Calculated properties

Compound  Symmetry  Case  Method  Remark  Result  measured
Nb1 O5 V1  Pmn2_1, #31  substitutional molybdenum impurity at the niobium site (Mo_Nb), doped with 12.5% molybdenum  DFT-HSE06  -  calculated widest gap in the density of states around EF 2.327 eV; calculated electronic gap between occupied and empty levels 2.327 eV; M_tot per cell 1 Bohr magnetons  -
sodalite-type Mg4P6N12S  -  substitutional silver impurity at the magnesium site (Ag_Mg), doped with 25% silver  DD-RSH-CAM  doubtful: the run may have ended in a false, metastable or unconverged electronic or spin state  calculated widest gap in the density of states around EF 5.419 eV; calculated electronic gap between occupied and empty levels 0.000 eV  -
Na2Ge3P3  P-1  -  revPBE0+SOC  -  calculated widest gap in the density of states around EF 2.487 eV; calculated electronic gap between occupied and empty levels 2.487 eV  -
Cl9 Cs5 Nb2 S4  Immm, #71  -  DFT-HSE06  -  calculated widest gap in the density of states around EF 2.879 eV; calculated electronic gap between occupied and empty levels 2.879 eV  -
K2Mg2AsBi  P4mm  Ca substituting for Mg, 1 in 8  DD-r²SCANH  -  calculated widest gap in the density of states around EF 1.709 eV; calculated electronic gap between occupied and empty levels 1.709 eV  -
Au1 I4 O12 Rb1  C2, #5  neutral interstitial oxygen (O_i), cell size N_atoms = 36  r²SCAN+D3(BJ)-ATM  -  calculated widest gap in the density of states around EF 1.704 eV; calculated electronic gap between occupied and empty levels 1.704 eV  undoped Au1 I4 O12 Rb1 (C2): band gap 2.5 eV
ordered PbS0.5Se0.375Te0.125  P-1, #2  neutral selenium on the sulfur site (Se_S) (site 2 of 2), cell size N_atoms = 32  DFT-HSE06  -  calculated widest gap in the density of states around EF 0.834 eV; calculated electronic gap between occupied and empty levels 0.834 eV  -
wolframite-type MgMoO4  -  substitutional cadmium impurity at the molybdenum site (Cd_Mo), 1 of 4 replaced  MN15  -  calculated widest gap in the density of states around EF 4.247 eV; calculated electronic gap between occupied and empty levels 4.247 eV; M_tot per cell 4 Bohr magnetons; maximum site-projected spin moment 0.749 Bohr magnetons  MgMoO4 (C2/m): optical gap 4.97 eV (the energy at which the edge's Urbach tails converge, from 100 to 500 K, by optical absorption, on a single crystal)
Cd1 O6 Sn3 Zn2  Cm, #8  neutral fluorine in an interstitial position (F_i), cell size N_atoms = 24  mBEEF  -  calculated widest gap in the density of states around EF 1.592 eV; calculated electronic gap between occupied and empty levels 0.000 eV  -
Pt1 S5 Se1 Sn2  -  neutral vacancy on the tin sublattice (V_Sn) (next to 6 S) in a sheet, cell size N_atoms = 27  HSE12  -  calculated widest gap in the density of states around EF 2.056 eV; calculated electronic gap between occupied and empty levels 2.056 eV  -
C2 Li1 Lu1 O6  R-3, #148  substitutional titanium impurity at the lutetium site (Ti_Lu), 1 of 4 replaced  DFT-r2SCAN  doubtful: the run may have ended in a false, metastable or unconverged electronic or spin state  calculated widest gap in the density of states around EF 3.044 eV; calculated electronic gap between occupied and empty levels 0.000 eV  -
Rb3 S2 Se2 Ta1  Fmm2, #42  -  DFT-HSE06  -  calculated widest gap in the density of states around EF 3.284 eV; calculated electronic gap between occupied and empty levels 3.284 eV  -
Al2 As3 B1  I-4m2, #119  substitutional gallium impurity at the boron site (Ga_B), 1 of 5 replaced  DFT-HSE06  -  calculated widest gap in the density of states around EF 1.765 eV; calculated electronic gap between occupied and empty levels 1.765 eV  -
Al6 As5 P1  C222, #21  -  M06  -  calculated widest gap in the density of states around EF 2.869 eV; calculated electronic gap between occupied and empty levels 2.869 eV  -
Al3 As3 In4 P4  P1, #1  neutral phosphorus on the indium site (P_In) (site 4 of 4), cell size N_atoms = 28  rMS-RPBEl  doubtful  calculated widest gap in the density of states around EF 0.369 eV  -
Al1 Ca1 In1 S4  Cmcm, #63  -  GW (G0W0@r²SCAN)  -  calculated widest gap in the density of states around EF 3.079 eV; calculated electronic gap between occupied and empty levels 3.079 eV  -
Ti4Pt3NiGe4  Amm2  P substituting for Ge (next to 4 Pt), 1 in 8  SOGGA11  -  calculated widest gap in the density of states around EF 0.745 eV; calculated electronic gap between occupied and empty levels 0.000 eV  -
ordered GeS0.5Te0.5  Cc, #9  -  DFT (LDA)  -  calculated widest gap in the density of states around EF 0.388 eV; calculated electronic gap between occupied and empty levels 0.388 eV  -
Mg2 O1 S1  Pmmn, #59  substitutional arsenic impurity at the sulfur site (As_S), 1 of 8 replaced  TASK  -  calculated widest gap in the density of states around EF 3.497 eV; calculated electronic gap between occupied and empty levels 0.754 eV  -
Br2 Li4 O1  I4/mmm, #139  substitutional magnesium impurity at the lithium site (Mg_Li) (10-fold site), 1 of 36 replaced  DFT-PBEsol  doubtful: the moment doesn't fit the electron count, so bands are partly filled on this k-mesh  calculated widest gap in the density of states around EF 4.079 eV; calculated electronic gap between occupied and empty levels 0.000 eV  -
β-Al2TiO5  Cmcm  Zn substituting for Ti, 1 in 6  DFT-HSE06  doubtful: the moment doesn't fit the electron count, so bands are partly filled on this k-mesh  calculated widest gap in the density of states around EF 3.358 eV; calculated electronic gap between occupied and empty levels 0.000 eV; M_tot per cell 1 Bohr magnetons; maximum site-projected spin moment 0.204 Bohr magnetons  -
ordered PtS1.5Se0.5  -  substitutional antimony impurity at the sulfur site (Sb_S) (site 3 of 3) in a sheet, 1 of 18 replaced  DFT-PBEsol  -  calculated widest gap in the density of states around EF 1.329 eV; calculated electronic gap between occupied and empty levels 0.000 eV  -
ordered Rb0.6Li0.4I  Immm, #71  substitutional chlorine impurity at the iodine site (Cl_I) (4-fold site), 1 of 25 replaced  r²SCAN+D3(BJ)-ATM  -  calculated widest gap in the density of states around EF 4.153 eV; calculated electronic gap between occupied and empty levels 4.153 eV  -
ordered CdS0.6Se0.4  Imm2, #44  neutral vacancy on the sulfur sublattice (V_S) (site 2 of 2), cell size N_atoms = 30  DFT-HSE06  -  calculated widest gap in the density of states around EF 2.142 eV; calculated electronic gap between occupied and empty levels 2.142 eV  -